{"compound": "ScZr3Zn8", "space_group": "P3m1, no. 156", "system": "substitutional Mg on the Zr site (MgZr) (next to 12 Zn and 4 Zr), 1 in 9", "method": "DFT-LDA", "DOS within ~0.4 eV of EF [states/eV per atom]": 0.855}
{"compound": "ordered Ba0.25Ca0.75Al2", "space_group": "Cm, no. 8", "system": "neutral Al vacancy defect (VAl) (site 1 of 6), 36-atom cell", "method": "r2SCAN meta-GGA", "DOS within ~0.4 eV of EF [states/eV per atom]": 0.468}
{"compound": "Au5Ag5Sn2", "space_group": "C2/m, no. 12", "method": "GGA-PBEsol", "DOS within ~0.4 eV of EF [states/eV per atom]": 0.284}
{"compound": "Nb2In", "space_group": "I4/mmm, no. 139", "system": "substitutional vanadium on the Nb site, 1 in 18", "method": "TM", "DOS within ~0.4 eV of EF [states/eV per atom]": 0.887}
{"compound": "cubic perovskite BaMoO3", "space_group": "Pm-3m", "system": "Cs substituting for Ba, 1 in 8", "method": "r2SCAN+SOC", "DOS within ~0.4 eV of EF [states/eV per atom]": 0.374}
{"compound": "Zr6SnBi2", "space_group": "P31m, no. 157", "method": "HSE06 hybrid DFT", "DOS within ~0.4 eV of EF [states/eV per atom]": 0.433}
{"compound": "CuZnRhO4", "space_group": "Imma, no. 74", "system": "neutral Zn vacancy defect (VZn), 28-atom cell", "method": "GGA-PBEsol", "DOS within ~0.4 eV of EF [states/eV per atom]": 0.645}
{"compound": "Ti2IrPtCu2Al2", "space_group": "P-4m2, no. 115", "system": "substitutional Pb on the Al site (PbAl), 1 in 8", "method": "HSE06 hybrid DFT", "DOS within ~0.4 eV of EF [states/eV per atom]": 0.379}
{"compound": "Hf2TaS5Te", "space_group": "P3m1, no. 156", "system": "substitutional Ga on the Hf site (GaHf) (6-fold site), 1 in 8", "method": "HSE06+D3(BJ)", "DOS within ~0.4 eV of EF [states/eV per atom]": 0.241}
{"compound": "CuAu-type NiPt", "method": "DFT-LDA", "DOS within ~0.4 eV of EF [states/eV per atom]": 1.748, "spin polarization near the Fermi level [%]": -19.06, "maximum local spin moment [μ_B]": 0.462, "experimental value": "Ni0.5Pt0.5 (alloy, Fm-3m): ordered moment 0.28 μB (for Ni, magnetic diffuse neutron scattering)"}
{"compound": "Co2Pd3Ni", "space_group": "Cm, no. 8", "system": "substitutional Ga on the Ni site (GaNi), 1 in 6", "method": "HSE06 hybrid DFT", "DOS within ~0.4 eV of EF [states/eV per atom]": 0.341, "spin polarization near the Fermi level [%]": -31.04}
{"compound": "RuCu4Al10", "space_group": "I4/mmm, no. 139", "system": "neutral interstitial C atom (C_i), 30-atom cell", "method": "r2SCAN meta-GGA", "DOS within ~0.4 eV of EF [states/eV per atom]": 0.273}
{"compound": "Pt12HfIn7", "space_group": "P-6m2", "system": "close pair", "method": "r2SCAN+D3(BJ)-ATM+SOC", "DOS within ~0.4 eV of EF [states/eV per atom]": 0.253}
{"compound": "HfCu2Al", "space_group": "P63/mmc, no. 194", "method": "GGA-PBEsol", "DOS within ~0.4 eV of EF [states/eV per atom]": 0.357}
{"compound": "Ti2VSi2", "space_group": "P4/mbm, no. 127", "method": "DFT-LDA", "DOS within ~0.4 eV of EF [states/eV per atom]": 0.656}
{"compound": "Y2IrNi", "space_group": "Fm-3m, no. 225", "method": "HSE06 hybrid DFT", "DOS within ~0.4 eV of EF [states/eV per atom]": 0.424}
{"compound": "B2 VRu", "space_group": "Pm-3m, no. 221", "system": "substitutional Ge on the vanadium site (Ge_V), 25% Ge", "method": "GGA-PBEsol", "DOS within ~0.4 eV of EF [states/eV per atom]": 1.259, "spin polarization near the Fermi level [%]": 30.90, "net spin magnetisation per cell [μ_B]": 1.809, "maximum local spin moment [μ_B]": 0.598}
{"compound": "HfIrCuAl", "space_group": "F-43m, no. 216", "method": "HSE06 hybrid DFT", "DOS within ~0.4 eV of EF [states/eV per atom]": 0.492}
{"compound": "Li8TaO6", "space_group": "R-3, no. 148", "system": "substitutional S on the O site (SO), 4.17% S", "method": "vdW-DF3-opt2", "DOS within ~0.4 eV of EF [states/eV per atom]": 0.326}
{"compound": "Ca3Ir4Si4", "space_group": "I-42m, no. 121", "system": "substitutional Ag on the Ir site (AgIr), 1 in 12", "method": "HSE06 hybrid DFT", "DOS within ~0.4 eV of EF [states/eV per atom]": 0.282}
{"compound": "ordered SrPd2Ga1.5Al0.5", "space_group": "P-4m2, no. 115", "method": "GGA-PBEsol", "DOS within ~0.4 eV of EF [states/eV per atom]": 0.540}
{"compound": "Hf2NbCN2", "space_group": "I4mm, no. 107", "system": "substitutional Ta on the Hf site (TaHf) (next to 4 C and 2 N), 1 in 10", "method": "TM", "DOS within ~0.4 eV of EF [states/eV per atom]": 0.305}
{"compound": "ordered Mg0.25Zn0.75Cu", "space_group": "P4/mmm, no. 123", "system": "substitutional Ga on the Zn site (GaZn) (site 3 of 3), 1 in 12", "method": "BEEF-vdW", "DOS within ~0.4 eV of EF [states/eV per atom]": 0.251}
{"compound": "LaNi3GaB", "space_group": "P-31m", "system": "neutral Ni-on-B antisite, 36-atom cell", "method": "HSE06 hybrid DFT", "DOS within ~0.4 eV of EF [states/eV per atom]": 0.445}